Simulation summary

In the lab, KNa2 (P63/mmc) shows a = 7.5, c = 12.31 Å (C14 Laves (MgZn2 type)). With r2SCAN meta-GGA, we obtain for hexagonal KNa2 (P6_3/mmc) (remark: a lower, magnetic state may exist) a lattice constant a of 7.480 Å and a lattice constant c of 12.224 Å.
With DFT-LDA, we obtain for perovskite-phase SrHfO3 with 1 nitrogen and 1 fluorine co-substituted for oxygen in every 8 formula units (stress-free P1 cell, most stable ordering found, pseudocubic frame with a ≤ b ≤ c) (remark: not checked against measurements) a lattice constant a of 4.025 Å, a lattice constant b of 4.033 Å, a lattice constant c of 4.073 Å, a volume per formula unit of 66.12 Å³, a mean bond angle at the anions that join octahedra of 155.3 degrees and a largest deviation of a cell angle from 90° of 0.5 degrees.
As measured, Nb5Sb4 (I4/m) has a = 10.314, c = 3.557 Å (Ti5Te4 type). With r2SCAN meta-GGA, we obtain for tetragonal Nb5Sb4 (I4/m) a lattice constant a of 10.382 Å and a lattice constant c of 3.586 Å.
With HSE06 hybrid DFT, we obtain for wurtzite Al0.67Sc0.33N with Ca on 2.08% of the cation sites and O on 2.08% of the anion sites (cell and ions relaxed to zero stress, single Al31Sc16CaN47O SQS cell) (remark: not checked against measurements) a lattice constant a of 3.279 Å and a lattice constant c of 4.989 Å.
Calculations on wz-Al0.75Sc0.25N:Ca,Si with 4.17% Ca and 4.17% Si as percentages of all cation sites (cell and ions relaxed to zero stress, single Al32Sc12Si2Ca2N48 SQS cell) with DFT-LDA (remark: not checked against measurements) yield a lattice constant a of 3.221 Å and a lattice constant c of 4.961 Å.
With r2SCAN+rVV10, we obtain for zinc blende Al0.67Sc0.33N with La on 16.7% of the cation sites (stress-free, one quasi-random Al24Sc16La8N48 cell) (remark: not checked against measurements) a lattice constant a of 4.713 Å.
With DFT-LDA, we obtain for polar orthorhombic ZrO2 (space group 29) with cation-site Al at 6.25% and compensating O vacancies on 1.56% of the O sublattice ((001) film, ε_xx = ε_yy = +1%, single SQS cell (Zr30Al2O63)) (remark: not checked against measurements) a lattice constant a of 5.242 Å, a lattice constant b of 5.050 Å and a lattice constant c of 4.987 Å.
Calculations on wz-AlN:Zn,Hf with 16.7% Zn and 16.7% Hf as percentages of all cation sites ((0001) film, ε_xx = ε_yy = -3%, single SQS cell (Al32Zn8Hf8N48)) with r2SCAN+rVV10 (remark: not checked against measurements) yield a lattice constant a of 3.117 Å and a lattice constant c of 5.186 Å.
Experiment gives Pt3In (Pm-3m) a = 3.99 Å (Cu3Au type). With r2SCAN meta-GGA, we obtain for L12 Pt3In (Pm-3m) a lattice constant a of 4.015 Å.
Calculations on ZnO in the B4 (wurtzite) structure ((0001) epitaxial film, in-plane biaxial strain -3%) with r2SCAN+rVV10 (remark: not checked against measurements) yield a lattice constant a of 3.129 Å and a lattice constant c of 5.355 Å.
Experimentally, LiMgPdSn (F-43m) has a = 6.412 Å (powder X-ray diffraction). With RPBE, we obtain for cubic LiMgPdSn (F-43m) a lattice constant a of 6.584 Å.
With DFT (PBEsol), we obtain for layered hexagonal phase of Ga0.75Sc0.25N with an aluminum cation fraction of 8.33%, constrained to stay flat (cell and ions relaxed to zero stress, single Ga32Sc12Al4N48 SQS cell) a lattice constant a of 3.415 Å and a lattice constant c of 4.532 Å.
With DFT-LDA, we obtain for Nd-substituted wurtzite GaN (33.3% cation-site substitution) (cell and ions relaxed to zero stress, single Ga32Nd16N48 SQS cell) (remark: not checked against measurements) a lattice constant a of 3.391 Å and a lattice constant c of 5.386 Å.
With HSE06 hybrid DFT, we obtain for wurtzite Al0.67Sc0.33N with Be on 8.33% of the cation sites and O on 8.33% of the anion sites (cell and ions relaxed to zero stress, single Al28Sc16Be4N44O4 SQS cell) (remark: not checked against measurements) a lattice constant a of 3.258 Å and a lattice constant c of 4.949 Å.
Calculations on layered hexagonal phase of GaN with a scandium cation fraction of 33.3%, constrained to stay flat (cell and ions relaxed to zero stress, single Ga32Sc16N48 SQS cell) with r2SCAN+rVV10 yield a lattice constant a of 3.451 Å and a lattice constant c of 4.541 Å.
With r2SCAN+rVV10, we obtain for zinc blende AlN with Nd on 8.33% of the cation sites (stress-free, one quasi-random Al44Nd4N48 cell) (remark: not checked against measurements) a lattice constant a of 4.454 Å.
Experiment gives ZrIr3 (Pm-3m) a = 3.94 Å (diffraction). Calculations on Cu3Au-type ZrIr3 with RPBE yield a lattice constant a of 3.9955 Å.
Calculations on polar orthorhombic Hf0.5Zr0.5O2 (space group 29) with cation-site Er at 6.25% and compensating O vacancies on 1.56% of the O sublattice (cell and ions relaxed to zero stress, single Hf15Zr15Er2O63 SQS cell) with r2SCAN meta-GGA (remark: not checked against measurements) yield a lattice constant a of 5.277 Å, a lattice constant b of 5.065 Å and a lattice constant c of 5.105 Å.
Calculations on wurtzite BeO (stress-free) with DFT (PBEsol) yield a lattice constant a of 2.692 Å and a lattice constant c of 4.371 Å.
Calculations on perovskite-type SrTiO3 in which barium replaces 3 of the strontium atoms in 4 formula units (lowest arrangement found, (111) film clamped to the lattice of SrRuO3, space group Pm, pseudocubic axes a ≤ b ≤ c) with DFT (PBEsol) (remark: not checked against measurements; for one orientation of the dopants) yield a lattice constant a of 3.933 Å, a lattice constant b of 3.935 Å, a lattice constant c of 3.935 Å, a volume per formula unit of 60.86 Å³, a mean bond angle at the anions that join octahedra of 174.1 degrees and a largest deviation of a cell angle from 90° of 1.0 degrees.
Calculations on LiPdIn2 (Fm-3m) with r2SCAN meta-GGA yield a lattice constant a of 6.5544 Å.
Calculations on wurtzite GaN with Sc on 50% of the cation sites, with the dopants filling adjacent basal planes in turn (stress-free, Ga24Sc24N48 cell) with r2SCAN+rVV10 yield a lattice constant a of 3.336 Å and a lattice constant c of 5.309 Å.
Calculations on sphalerite-type Al0.75Sc0.25N with Ti occupying 18.8% of the cation sublattice and compensating vacancies occupying 6.25% of it (cell and ions relaxed to zero stress, single Al24Sc12Ti9N48 SQS cell) with r2SCAN+rVV10 (remark: not checked against measurements) yield a lattice constant a of 4.533 Å.
Calculations on In-substituted wurtzite Ga0.75Sc0.25N (4.17% cation-site substitution) (cell and ions relaxed to zero stress, single Ga34Sc12In2N48 SQS cell) with r2SCAN meta-GGA (remark: not checked against measurements) yield a lattice constant a of 3.287 Å and a lattice constant c of 5.231 Å.